{"formula": "Mn2TiO5", "sg": "Cmc21", "xc": "r2SCAN+U", "maximum magnetic moment on an individual atom [μ_B]": 3.39, "saturation magnetic polarisation Js [T]": 1.02, "ferromagnetic stabilization energy relative to the lowest competing magnetic order [meV per magnetic atom]": 4}
{"formula": "orthorhombic LaRu2B2", "sg": "Fddd", "xc": "r2SCAN", "magnetization M [μB/atom]": 0.00}
{"formula": "cubic Ru2FeAl", "sg": "Fm-3m", "xc": "r2SCAN+rVV10", "average volume per atom [Å³ per atom]": 13.0}
{"formula": "Ni2CoGa", "sg": "Fm-3m", "xc": "r2SCAN", "average volume per atom [Å³ per atom]": 11.5}
{"formula": "tetragonal RuIn3", "sg": "P4_2/mnm", "xc": "DD-r2SCANH with spin-orbit coupling", "DD-r²SCANH Eg(min. direct) − Eg(fundamental) [eV]": 0.43}
{"formula": "La3NbSb5", "sg": "P-62m", "xc": "r2SCAN", "formation enthalpy [eV per atom]": -1.07}
{"formula": "orthorhombic RaBiO3", "sg": "Imma", "xc": "r2SCAN", "formation enthalpy [eV per atom]": -1.93}
{"formula": "SrCa(CO3)2", "sg": "P-1", "xc": "r2SCAN", "formation enthalpy [eV per atom]": -2.44}
{"formula": "L21 MgNi2Sb", "xc": "the RPA on formation and cohesion (on PBEsol's orbitals)", "ΔEf^RPA [eV per atom]": -0.26}
{"formula": "orthorhombic Zr5TiNi3", "sg": "Fmmm", "xc": "r2SCAN", "formation enthalpy [eV per atom]": -0.28}
{"formula": "cubic CsSnN", "sg": "F-43m", "xc": "HSE06", "calculated smallest valence-to-conduction band separation at the same k-point [eV]": 1.35}
{"formula": "tetragonal Mg2MnCrTe4", "sg": "I-42m", "xc": "PBE", "average volume per atom [Å³ per atom]": 32.7}
{"formula": "monoclinic LiSb3O8", "sg": "P2", "xc": "LDA", "average volume per atom [Å³ per atom]": 10.9, "experimental value": "LiSb3O8 (P21/c): volume = 11.20 Å³/atom (diffraction)"}
{"formula": "cubic KAgNi2F6", "sg": "Fm-3m", "xc": "r2SCAN+U fit to orders", "spin-wave bandwidth from exchange constants fitted to magnetic orderings [meV]": 74, "Curie–Weiss temperature ΘCW from exchange parameters fitted to magnetic orderings [K]": -311, "magnon velocity from energy mapping [km/s]": 25.9, "molecular-field Néel point (fit to ordered spin states) [K]": 290}
{"formula": "rhombohedral FeAl3O6", "sg": "R-3", "xc": "r2SCAN+U", "elastic shear modulus [GPa]": 138, "Young's modulus [GPa]": 348}
{"formula": "SrCa2Ge2O7", "sg": "I4/mmm", "xc": "r2SCAN", "formation enthalpy [eV per atom]": -2.60}
{"formula": "orthorhombic LiRhTiO4", "sg": "Pmc2_1", "xc": "HSE06", "calculated smallest valence-to-conduction band separation at the same k-point [eV]": 2.41}
{"formula": "rhombohedral Re5Os3Pd4", "sg": "R3m", "xc": "r2SCAN", "magnetization M [μB/atom]": 0.00}
{"formula": "orthorhombic AuCOCl", "sg": "Cmcm", "xc": "HSE06+D3", "formation enthalpy [eV per atom]": -0.41}
{"formula": "orthorhombic SrZn", "sg": "Pnma", "xc": "r2SCAN", "calculated density [g/cm^3]": 4.04, "E_coh per atom [eV per atom]": 1.83}
{"formula": "monoclinic Ac4Cu3RhO12", "sg": "C2/m", "xc": "r2SCAN", "calculated energy gap [eV]": 0.00}
{"formula": "cubic Tl4MnBr6", "sg": "Im-3m", "xc": "r2SCAN+U+rVV10", "formation enthalpy [eV per atom]": -0.96}
{"formula": "RbHg2TiF6", "sg": "P312", "xc": "r2SCAN+U", "calculated density [g/cm^3]": 5.56, "DOS(EF) [per eV per atom]": 0.05}
{"formula": "OsReO4", "sg": "C2/m", "xc": "r2SCAN", "calculated density [g/cm^3]": 11.39, "E_coh per atom [eV per atom]": 5.81, "DOS(EF) [per eV per atom]": 0.409}
{"formula": "tetragonal LuBi2O4Cl", "sg": "P4/mmm", "xc": "r2SCAN+rVV10", "magnetization M [μB/atom]": 0.00}
{"formula": "U2Ni2In", "sg": "P4/mbm", "xc": "r2SCAN", "calculated density [g/cm^3]": 11.94, "formation energy ΔEcp relative to the most competing phases [meV atom⁻¹]": 99, "E_coh per atom [eV per atom]": 4.72, "DOS(EF) [per eV per atom]": 1.19}
{"formula": "trigonal Pb4MnTe5", "sg": "P-3m1", "xc": "r2SCAN", "average volume per atom [Å³ per atom]": 32.9}
{"formula": "monoclinic Cs2SnTeS2", "sg": "C2/m", "xc": "DD-RSH-CAM with spin-orbit coupling", "calculated energy gap [eV]": 3.78}
{"formula": "Cs2SnAs2", "sg": "Ibam", "xc": "PBE", "calculated density [g/cm^3]": 4.25, "formation energy ΔEcp relative to the most competing phases [meV atom⁻¹]": -40, "E_coh per atom [eV per atom]": 2.56}
{"formula": "cubic Ba2MnTeO6", "sg": "Fm-3m", "xc": "spin-polarised G0W0 from r2SCAN", "E(lowest empty d) − E_CBM (G0W0, r2SCAN starting point) [eV]": 3.13}
{"formula": "monoclinic Mn3Fe2O2F8", "sg": "P2_1/c", "xc": "r2SCAN+U", "formation enthalpy [eV per atom]": -2.59}
{"formula": "Na3Sc2V3O12", "sg": "Ia-3d", "xc": "DD-r2SCANH", "calculated energy gap [eV]": 6.00}